Simulation summary

compound & symmetry & system & method & remark & volume [Å³/atom] & expt. \\
\hline
ferroelectric LiNbO$_3$ & - & pressurized to 3 GPa & r2SCAN & - & 10.3 & LiNbO3 (R3c) at ambient pressure: volume = 10.62 Å³/atom (293 K, diffraction) \\
CdSbO$_2$F & P2$_1$/m & biaxial ε$_∥$ = +1%, (100) plane & SevenNet-l3i5+D3(BJ) (machine-learned potential) & - & 15.7 & - \\
YHfTaO6 & P42nm & - & r2SCAN+D3(BJ)-ATM & - & 12.9 & - \\
ordered GaP$_{0.2}$Sb$_{0.8}$ & R3m & - & PET-OMat-S (machine-learned potential) & - & 28.1 & - \\
Nb$_6$RhAu & Pm$\bar{3}$ & - & PBEsol & - & 17.0 & - \\
TiTa$_3$Zr$_2$N$_6$ & R32 & - & BEEF-vdW & - & 11.0 & - \\
ordered Zr$_{1.5}$Ti$_{0.5}$NbN$_3$ & C2/m & - & HSE06 & - & 11.0 & - \\
SnPtS$_2$Se$_2$ & P3m1 & - & LDA & doubtful: it relaxed to a cell whose proportions differ from the given one's by over 8% & 20.6 & - \\
Sc$_2$Cd & P6$_3$/mmc & - & HSE12+SOC & - & 22.9 & - \\
Sc$_2$SiAl & Pmma & - & BEEF-vdW & - & 18.3 & - \\
CaAg3Ga2 & Cmmm & - & MACE-MPA-0 (machine-learned potential) & - & 20.3 & - \\
HfPtSi & F$\bar{4}$3m & +1% strain applied along the [001] axis & PBEsol & - & 18.5 & unstrained HfPtSi (Pnma): volume = 15.91 Å³/atom (diffraction) \\
NaHf$_2$N$_3$ & P$\bar{3}$m1 & biaxial ε$_∥$ = +0.5%, (0001) plane & vdW-DF3-opt2 & - & 12.7 & - \\
BaSr$_2$LaO$_4$ & Cm & - & HSE06 & - & 17.9 & - \\
Ag$_2$CdSnTe$_4$ & I$\bar{4}$2m & - & LDA & - & 32.3 & - \\
Tl$_2$ZnF$_4$ & I4/mmm & - & HSE06 & - & 17.5 & - \\
MoWPt8 & P4/m & - & optB86b-vdW & - & 15.3 & - \\
ScInTe2 & Cm & - & PET-OMat-S (machine-learned potential) & - & 31.4 & - \\
CaAuCu$_4$ & F$\bar{4}$3m & - & r2SCAN & - & 14.8 & - \\
YAuP & P$\bar{6}$m2 & - & r2SCAN & - & 20.0 & - \\
Sr$_3$Zn$_3$BiAs$_2$H$_3$ & R3 & - & PBEsol & - & 19.2 & - \\
Mg$_2$FeH$_6$ & Fm$\bar{3}$m & pressurized to 10 GPa & PBEsol & - & 6.4 & Mg2FeH6 (Fm-3m) at ambient pressure: volume = 7.38 Å³/atom (diffraction) \\
Mo$_2$CuRuNi$_2$Ga$_2$ & C222 & - & PBEsol & - & 13.0 & - \\
SrBi$_2$Sc$_2$O$_7$ & R32 & - & r2SCAN+D3(BJ) & - & 18.3 & - \\